crystal	symmetry	case	measured	method	remark	result
LiLaW2Se8	I-4	-	-	DFT (PBEsol)	-	cell parameter a 6.384 Å; c-axis lattice parameter 15.51 Å; calculated density 6.017 g/cm³; mean NN distance 2.439 Å
Nb2TiRuO8	P2/m	-	-	DFT (PBE)	-	cell parameter a 4.746 Å; lattice constant b 3.023 Å; c-axis lattice parameter 9.549 Å; calculated density 5.608 g/cm³; mean NN distance 1.979 Å; angle between the a and c axes of the conventional cell 90.47 °
Mo3ReS8	Pmm2	ε_biax = -3% in the (010) plane	-	r²SCAN+D3(BJ)	-	cell parameter a 3.067 Å; lattice constant b 12.48 Å; c-axis lattice parameter 5.334 Å; calculated density 5.942 g/cm³; mean NN distance 2.378 Å; minimum first-shell coordination distance d_min of Mo 2.380 Å
cubic VN	-	-	a = 4.133 Å (293 K, diffraction), density = 6.11 g/cm³ (cubic)	DFT (PBE)	-	cell parameter a 4.120 Å; calculated density 6.168 g/cm³; mean NN distance 2.060 Å
Ni3Ag3Sn2	R3m	20 GPa	-	DFT (PBEsol)	-	cell parameter a 4.252 Å; c-axis lattice parameter 20.99 Å; calculated density 11.18 g/cm³; mean NN distance 2.553 Å; Ag-site bond length averaged over the 8 nearest neighbours 2.621 Å
ordered Sn0.3Ge0.4Si0.3	Cm	ε_biax = -1.6% in the (100) plane	-	DFT (PBE)	-	cell parameter a 13.88 Å; lattice constant b 4.138 Å; c-axis lattice parameter 10.13 Å; calculated density 4.748 g/cm³; mean NN distance 2.505 Å; minimum first-shell coordination distance d_min of Sn 2.579 Å
cubic double perovskite Sr2CrReO6	-	ε_biax = -3% in the (111) plane	unstrained Sr2CrReO6 (Fm-3m): a = 7.815 Å (powder, X-ray diffraction)	DFT (PBE)	doubtful	cell parameter a 7.785 Å; calculated density 7.188 g/cm³; mean NN distance 2.090 Å; minimum first-shell coordination distance d_min of O 1.935 Å; longest center-to-vertex distance in the O coordination polyhedron 1.957 Å; (111) out-of-plane strain 2.623 %
HfZrVN3	P3m1	-	-	DFT (r2SCAN)	doubtful	cell parameter a 3.158 Å; c-axis lattice parameter 7.514 Å; calculated density 9.282 g/cm³; mean NN distance 2.182 Å; minimum first-shell coordination distance d_min of Zr 2.225 Å; longest center-to-vertex distance in the Zr coordination polyhedron 2.307 Å
Y2ScInN4	Cm	ε_biax = +1% in the (001) plane	-	DFT (PBEsol)	-	cell parameter a 11.13 Å; lattice constant b 3.377 Å; c-axis lattice parameter 5.736 Å; calculated density 6.148 g/cm³; mean NN distance 2.301 Å; minimum first-shell coordination distance d_min of In 2.333 Å
ZrN	P6_3/mmc	-	ZrN (NaCl type, Fm-3m): density = 7.349 g/cm³ (X-ray density)	DFT (PBEsol)	-	cell parameter a 3.163 Å; c-axis lattice parameter 5.437 Å; calculated density 7.418 g/cm³; mean NN distance 2.277 Å; minimum first-shell coordination distance d_min of N 2.277 Å; longest center-to-vertex distance in the N coordination polyhedron 2.277 Å
Mn2AlB2 MAB phase	Cmmm	-	a = 2.923, b = 11.07, c = 2.899 Å (powder X-ray diffraction, on the paper's own axes)	DFT (PBE)	-	cell parameter a 2.892 Å; lattice constant b 11.08 Å; c-axis lattice parameter 2.830 Å; calculated density 5.806 g/cm³; mean NN distance 2.006 Å; minimum first-shell coordination distance d_min of B 1.744 Å
Sn3S2Se4	C2/m	-	-	PBE+D3(BJ)	-	cell parameter a 13.56 Å; lattice constant b 3.782 Å; c-axis lattice parameter 8.863 Å; calculated density 5.538 g/cm³; mean NN distance 2.647 Å; angle between the a and c axes of the conventional cell 103.7 °
CrMn3O8	C2/m	-	-	DFT (PBE)	-	cell parameter a 8.872 Å; lattice constant b 5.768 Å; c-axis lattice parameter 4.432 Å; calculated density 5.049 g/cm³; mean NN distance 1.892 Å; angle between the a and c axes of the conventional cell 90.02 °
hexagonal Rb3Sb	-	-	a = 6.283, c = 11.18 Å (Na3As type); Rb3Sb (cubic): density = 3.64 g/cm³ (X-ray density)	DFT (PBEsol)	-	cell parameter a 6.289 Å; c-axis lattice parameter 11.13 Å; calculated density 3.295 g/cm³; mean NN distance 3.662 Å; minimum first-shell coordination distance d_min of Sb 3.631 Å; longest center-to-vertex distance in the Sb coordination polyhedron 4.084 Å
Rb5Cl4I	P4/mmm	at 1.5 GPa	-	DFT (PBE)	-	cell parameter a 9.340 Å; c-axis lattice parameter 4.106 Å; calculated density 3.227 g/cm³; mean NN distance 3.309 Å
WReTe4	P-6m2	1.5 GPa	-	r²SCAN+rVV10	-	cell parameter a 3.591 Å; c-axis lattice parameter 13.53 Å; calculated density 9.679 g/cm³; mean NN distance 2.701 Å; minimum first-shell coordination distance d_min of Te 2.671 Å; longest center-to-vertex distance in the Te coordination polyhedron 2.730 Å
HfSiC2	P6_3mc	ε_biax = -1.5% in the (0001) plane	-	DFT (PBEsol)	-	cell parameter a 3.294 Å; c-axis lattice parameter 10.86 Å; calculated density 7.501 g/cm³; mean NN distance 1.939 Å; minimum first-shell coordination distance d_min of C 1.858 Å; longest center-to-vertex distance in the C coordination polyhedron 2.231 Å
Zr2CN	R-3m	ε_biax = +0.75% in the (0001) plane	-	DFT (PBEsol)	-	cell parameter a 3.288 Å; c-axis lattice parameter 15.92 Å; calculated density 6.965 g/cm³; mean NN distance 2.314 Å; minimum first-shell coordination distance d_min of C 2.311 Å; longest center-to-vertex distance in the C coordination polyhedron 2.311 Å
Sr2HfTiO6	P4/mmm	6 GPa	-	DFT (PBEsol)	-	cell parameter a 5.585 Å; c-axis lattice parameter 3.981 Å; calculated density 6.654 g/cm³; mean NN distance 2.115 Å; minimum first-shell coordination distance d_min of O 1.918 Å; longest center-to-vertex distance in the O coordination polyhedron 2.032 Å
KSbN2O8	R-3	ε_biax = +1.5% in the (0001) plane	-	DFT (PBE)	-	cell parameter a 4.680 Å; c-axis lattice parameter 23.72 Å; calculated density 3.508 g/cm³; mean NN distance 1.557 Å; minimum first-shell coordination distance d_min of N 1.241 Å; longest center-to-vertex distance in the N coordination polyhedron 1.241 Å
rhombohedral WS2	-	-	a = 3.162, c = 18.5 Å (3R), density = 7.73 g/cm³ (3R)	rev-vdW-DF2	-	cell parameter a 3.173 Å; c-axis lattice parameter 18.55 Å; calculated density 7.638 g/cm³; mean NN distance 2.416 Å
Ga4NAs3	R3m	-	-	DFT (PBE)	-	cell parameter a 3.884 Å; c-axis lattice parameter 38.04 Å; calculated density 5.189 g/cm³; mean NN distance 2.293 Å
ordered Ga0.5Al0.5N	R3m	-	-	DFT (PBEsol)	-	cell parameter a 3.138 Å; c-axis lattice parameter 15.37 Å; calculated density 4.741 g/cm³; mean NN distance 1.905 Å; minimum first-shell coordination distance d_min of Ga 1.935 Å; longest center-to-vertex distance in the Ga coordination polyhedron 1.957 Å
SnSi5Ge6	Cm	+0.5% strain applied along the [010] axis	-	DFT (PBEsol)	-	cell parameter a 13.22 Å; lattice constant b 4.010 Å; c-axis lattice parameter 11.28 Å; calculated density 4.266 g/cm³; mean NN distance 2.415 Å; minimum first-shell coordination distance d_min of Si 2.376 Å
wurtzite InN	P6_3mc	ε_biax = -0.75% in the (0001) plane	unstrained InN (P63mc): a = 3.545 Å (300 K); unstrained InN (wurtzite, P63mc): density = 6810 kg/m³ (300 K)	DFT (PBEsol)	-	cell parameter a 3.512 Å; c-axis lattice parameter 5.750 Å; calculated density 6.965 g/cm³; mean NN distance 2.150 Å; minimum first-shell coordination distance d_min of In 2.150 Å; longest center-to-vertex distance in the In coordination polyhedron 2.162 Å
VNbO4	P-4m2	6 GPa	-	DFT (PBEsol)	-	cell parameter a 3.395 Å; c-axis lattice parameter 4.958 Å; calculated density 6.040 g/cm³; mean NN distance 1.959 Å; V-site bond length averaged over the 4 nearest neighbours 1.968 Å
β-MgCl2	P-3m1	+1% biaxial strain in the (0001) plane	unstrained MgCl2 (P-3m1): a = 3.641, c = 5.927 Å (diffraction); unstrained MgCl2 (R-3m): density = 2.316 g/cm³ (293 K)	r²SCAN+D3(BJ)	-	cell parameter a 3.656 Å; calculated density 2.357 g/cm³; mean NN distance 2.508 Å; minimum first-shell coordination distance d_min of Cl 2.508 Å; longest center-to-vertex distance in the Cl coordination polyhedron 2.508 Å; (0001) out-of-plane strain -0.593 %
Si2CGe	Pmm2	-	-	DFT (PBE)	-	cell parameter a 3.454 Å; lattice constant b 3.582 Å; c-axis lattice parameter 5.113 Å; calculated density 3.696 g/cm³; mean NN distance 2.097 Å
Mn6AuGaC2	P4/mmm	-	-	DFT (PBE)	-	cell parameter a 3.915 Å; c-axis lattice parameter 7.763 Å; calculated density 8.656 g/cm³; mean NN distance 2.103 Å
CuZr	Pm-3m	ε_biax = +2% in the (111) plane	unstrained CuZr (amorphous): density = 7.404 g/cm³; unstrained CuZr (CsCl type, Pm-3m): a = 3.262 Å	DFT (PBEsol)	-	cell parameter a 3.249 Å; calculated density 7.503 g/cm³; mean NN distance 2.742 Å; minimum first-shell coordination distance d_min of Cu 2.742 Å; longest center-to-vertex distance in the Cu coordination polyhedron 2.837 Å; (111) out-of-plane strain -1.836 %
ordered Sn0.5Ge0.5	Fmmm	-	-	DFT (r2SCAN)	-	cell parameter a 5.442 Å; lattice constant b 6.032 Å; c-axis lattice parameter 11.39 Å; calculated density 6.801 g/cm³; mean NN distance 2.701 Å; minimum first-shell coordination distance d_min of Ge 2.580 Å
MnPd	P4/mmm	-	a = 2.877, c = 3.585 Å (diffraction)	DFT (PBEsol)	-	cell parameter a 2.767 Å; c-axis lattice parameter 3.651 Å; calculated density 9.587 g/cm³; mean NN distance 2.676 Å